Calculated properties

Measurements on Ag (Fm-3m) find a volume of 17.05 Å³/atom (293 K, diffraction). We ran PBE on fcc elemental silver and found that its average volume per atom is 18 A^3/atom.